Computed values

Formula  Symmetry  Case  lab value  Theory  Remark  Result
LiPdAl2  Fm-3m  -  -  optB88-vdW  -  mean density of states in a window of roughly ±0.2 eV centred on EF 0.222 states/eV per atom; mean Fermi speed 10.77 10⁵ m/s
rhombohedral titanium tantalum niobium nitride (TiTa2Nb2N5)  No. 160  -  -  r2SCAN  -  mean density of states in a window of roughly ±0.2 eV centred on EF 0.433 states/eV per atom
tetragonal Ge2TiO6  No. 139  -  -  PBEsol  doubtful  mean density of states in a window of roughly ±0.2 eV centred on EF 0.076 states/eV per atom
hexagonal titanium diboride  -  sheared by +2.25% between the [0001] and [1-100] axes  -  PBEsol  -  mean density of states in a window of roughly ±0.2 eV centred on EF 0.125 states/eV per atom; ΔE vs. the undeformed cell 3.622 meV/atom; τ_shear 6.149 GPa
monoclinic intermetallic NbHfGa6  No. 12  constrained to the NbVGa6 lattice  -  PBEsol  -  mean density of states in a window of roughly ±0.2 eV centred on EF 0.213 states/eV per atom
GeTaCSn  Pmm2  at 20 GPa  -  PBE  -  mean density of states in a window of roughly ±0.2 eV centred on EF 0.477 states/eV per atom
BiRuLa2O6  R3  at 5 GPa  -  PBE  -  mean density of states in a window of roughly ±0.2 eV centred on EF 0.361 states/eV per atom; DOS spin polarization near EF -98.20 %; largest on-site spin moment 0.770 μ_B
monoclinic B2NAs  No. 8  constrained to the B2NP lattice  -  LDA  -  mean density of states in a window of roughly ±0.2 eV centred on EF 0.144 states/eV per atom
monoclinic intermetallic TaW7  No. 10  -0.75% axial strain in the [001] direction  -  PBEsol  -  mean density of states in a window of roughly ±0.2 eV centred on EF 0.400 states/eV per atom; ΔE vs. the undeformed cell 1.373 meV/atom; uniaxial stress (tension positive) -3.060 GPa
monoclinic intermetallic Co6Pd  No. 12  under biaxial strain of -2% in the (100) plane  -  PBEsol  -  mean density of states in a window of roughly ±0.2 eV centred on EF 1.061 states/eV per atom; DOS spin polarization near EF -70.67 %; largest on-site spin moment 1.676 μ_B; mean in-plane stress σ∥ (positive = tensile) -6.631 GPa
NiAs-type IrSn  No. 194  -  -  PBEsol  -  mean density of states in a window of roughly ±0.2 eV centred on EF 0.419 states/eV per atom; mean Fermi speed 7.127 10⁵ m/s
monoclinic Pt3NiGeSi3  No. 6  pressure: 2.5 GPa  -  PBE  -  mean density of states in a window of roughly ±0.2 eV centred on EF 0.274 states/eV per atom
cubic manganese zinc nitride (Mn3ZnN)  No. 221  (001) plane strained biaxially by -3%, remaining dimensions unchanged  unstrained Mn3ZnN (cubic, Pm-3m): ordered moment = 1 μB (for Mn, 4.2 K, Mn II site)  PBEsol  -  mean density of states in a window of roughly ±0.2 eV centred on EF 0.787 states/eV per atom; DOS spin polarization near EF -11.05 %; largest on-site spin moment 1.106 μ_B; ΔE vs. the undeformed cell 41.57 meV/atom; mean in-plane stress σ∥ (positive = tensile) -22.19 GPa
Mn3Ga  Pm  +0.75% biaxial strain in the (001) plane  unstrained Mn3Ga (D0_22, I4/mmm): ordered moment = 3.29 μB (for Mn, 2b site, total magnitude, tilted 21 deg from c-axis, neutron diffraction)  PBEsol  -  mean density of states in a window of roughly ±0.2 eV centred on EF 0.978 states/eV per atom; largest on-site spin moment 2.366 μ_B; ΔE vs. the undeformed cell 1.060 meV/atom; mean in-plane stress σ∥ (positive = tensile) 2.524 GPa
orthorhombic Pt2SiGe  No. 26  -0.75% axial strain in the [100] direction  -  PBE  -  mean density of states in a window of roughly ±0.2 eV centred on EF 0.245 states/eV per atom; ΔE vs. the undeformed cell 0.346 meV/atom; uniaxial stress (tension positive) -0.878 GPa
In3AlP4  Pmmm  -  -  WC  -  mean density of states in a window of roughly ±0.2 eV centred on EF 0.332 states/eV per atom
tantalum tin selenide (TaSnSe4)  -  isolated sheet  -  rev-vdW-DF2  -  mean density of states in a window of roughly ±0.2 eV centred on EF 0.444 states/eV per atom
Sn2GeSi7  R3m  +1.5% biaxial strain in the (0001) plane  -  r2SCAN  -  mean density of states in a window of roughly ±0.2 eV centred on EF 0.037 states/eV per atom; ΔE vs. the undeformed cell 5.494 meV/atom; mean in-plane stress σ∥ (positive = tensile) 2.536 GPa
monoclinic SbAl2BN4  No. 8  pressure: 5 GPa  -  PBE  -  mean density of states in a window of roughly ±0.2 eV centred on EF 0.118 states/eV per atom
CdSnSSe  Amm2  at 6 GPa  -  WC  -  mean density of states in a window of roughly ±0.2 eV centred on EF 0.216 states/eV per atom; mean Fermi speed 4.936 10⁵ m/s
trigonal TaMoS3Se  No. 156  +2% axial strain in the [1-100] direction  -  rev-vdW-DF2  -  mean density of states in a window of roughly ±0.2 eV centred on EF 0.427 states/eV per atom; ΔE vs. the undeformed cell 3.897 meV/atom; uniaxial stress (tension positive) 3.349 GPa
bcc elemental tantalum  -  pressure: 20 GPa  Ta (Im-3m) at ambient pressure: plasma energy = 7.2 eV (295 K, Drude fit)  PBE  -  mean density of states in a window of roughly ±0.2 eV centred on EF 1.228 states/eV per atom; mean Fermi speed 6.549 10⁵ m/s; orientationally averaged unscreened plasma frequency 9.622 eV; orientation-averaged ρλ product 3.935 10⁻¹⁶ Ω m²
Sn2CSi  P3m1  +1.2% uniaxial strain along [0001]  -  PBEsol  -  mean density of states in a window of roughly ±0.2 eV centred on EF 0.198 states/eV per atom; mean Fermi speed 4.149 10⁵ m/s; ΔE vs. the undeformed cell 1.456 meV/atom; uniaxial stress (tension positive) 1.799 GPa
FeSb2  Pnnm  started as Pnnm  -  LDA  doubtful  mean density of states in a window of roughly ±0.2 eV centred on EF 0.595 states/eV per atom